DFT results

formula & symmetry & case & method & result & measured \\
\hline
HfGeTe4 & Cmc21 & - & PBE & magnetization M 0.0 μB per atom & - \\
Ni$_3$MgB$_2$ & P6$_2$22 & - & r2SCAN & elastic shear modulus 97 GPa; modulus of elasticity 252 GPa & - \\
LuO$_2$H & Pmn2$_1$ & - & HSE06 & magnetization M 0.0 μB per atom & - \\
Mn$_2$PN$_3$ & Cmc2$_1$ & - & r2SCAN+rVV10 & atomic volume 11 Å3/atom & - \\
K2GdCuMo2O10 & P-1 & compare: mixture & LDA & LDA equilibrium volume 14.14 Å3/atom; E$_{form}$ calculated within the LDA -2.325 eV per atom; maximum local magnetic moment (LDA) 6.78 μB & - \\
ordered W$_{0.5}$Mo$_{0.5}$CrRh$_3$ & P2$_1$/m & - & r2SCAN & formation energy per atom -0.2 eV per atom & - \\
tetragonal Mn$_2$Sb & P4/nmm & - & PBE & magnetization M 0.4 μB per atom & saturation moment per atom = 0.553 μB (polycrystal, SQUID magnetometry) \\
BeNa$_2$CsCl$_5$ & I4/mcm & - & r2SCAN+rVV10 & atomic volume 24 Å3/atom & - \\
HgAgSbTe$_3$ & Cc & - & PBE & magnetization M 0.0 μB per atom & - \\
ordered Ba$_{0.5}$Sr$_{0.5}$CO$_3$ & P2$_1$/m & - & r2SCAN & magnetization M 0.0 μB per atom & - \\
Tc$_2$LaKO$_6$ & P4/mmm & - & r2SCAN & volumetric mass density 6.28 g/cm³; E$_{coh}$ 5.76 eV per atom & - \\
HfZrO2S2 & R3m & - & r2SCAN+rVV10 & magnetization M 0.0 μB per atom & - \\